As measured, Sb2Te3 (R-3m) has a band gap of 0.28 eV. At the PBE+D3 level, Sb2Te3 [R-3m] shows a theoretical band gap of 0.00 eV.
According to PBE+D3(BJ), Al3PAs2 [P3m1] (biaxially strained by +1% in the (0001) plane) has a theoretical band gap of 1.53 eV.
At the DFT-PBEsol level, WTi [Pm-3m] (biaxially strained by -1% in the (001) plane) shows a theoretical band gap of 0.00 eV.
According to DFT (LDA), LiInO [P4/mmm] (under biaxial strain of +1.5% in the (001) plane, other dimensions fixed) has a theoretical band gap of 0.00 eV.
At the WC level, ZnSnS2 [R-3m] shows a theoretical band gap of 0.00 eV.
At the DFT-PBE level, Bi4Ni3 [C2/m] (biaxially strained by +3% in the (001) plane) shows a theoretical band gap of 0.00 eV.
Measurements on In0.5Ga0.5N (alloy, wurtzite, P63mc) find a band gap of 1.75 eV (film, 295 K, optical absorption). At the DFT-PBE level, GaInN2 [R3m] (at a pressure of 1 GPa) shows a theoretical band gap of 0.26 eV.
As measured, In2O3 (cubic, Ia-3) has a band gap of 2.8 eV (direct). At the DFT-HSE06 level, In2O3 [P-4m2] shows a theoretical band gap of 0.00 eV.
At the DFT-PBEsol level, Pb3Si5C4 [P3m1] (at 4 GPa) shows a theoretical band gap of 0.00 eV.
According to HSE06@PBE, ZrRbCsF6 [P-3m1] (under uniaxial strain of +0.75% in the [1-100] direction) has a theoretical band gap of 9.52 eV.
According to DFT-PBEsol, Hf2ZrNiSi4 [Pm] (+2% uniaxial strain along [010]) has a theoretical band gap of 0.00 eV.
At the PBE+D3(BJ) level, SnHg5 [R32] shows a theoretical band gap of 0.00 eV.
At the HSEsol level, AlYBN3 [P3m1] shows a theoretical band gap of 2.71 eV.
According to PBE+U, cubic PbTiO3 [Pm-3m] (started as Pmmm) has a theoretical band gap of 1.97 eV.
According to DFT-r2SCAN, VZrBa2S6 [P-3m1] has a theoretical band gap of 0.00 eV.
According to r2SCAN+rVV10, SbInS2Te [Imm2] (in the unit cell of SbGaS2Te) has a theoretical band gap of 0.16 eV.